Calculated properties

Compound & Space group & Functional & Cell volume per atom [Å³/atom] & measured \\
\hline
HfZrO4 & P21/m & DFT-PBEsol & 11 & - \\
DyNiSb & F-43m & LDA+U & 20 & volume 20.92 Å³/atom (diffraction) \\
GeBi2Te4 & R-3m & rev-vdW-DF2 & 33 & volume 29.61 Å³/atom (diffraction) \\
defect chalcopyrite CdAl2S4 & I-4 & DFT-PBEsol & 22 & volume 22.82 Å³/atom (diffraction) \\
O$_{4}$RuW & No. 65 & DFT-PBEsol & 11 & - \\
Al$_{4}$CuRu & No. 97 & DFT-PBEsol & 15 & - \\
Ag & Fm-3m & PET-MAD-S 1.6 (machine-learned potential) & 17 & volume 17.06 Å³/atom (diffraction) \\
orthorhombic CW$_{2}$ & - & PET-OMat-S (machine-learned potential) & 13 & - \\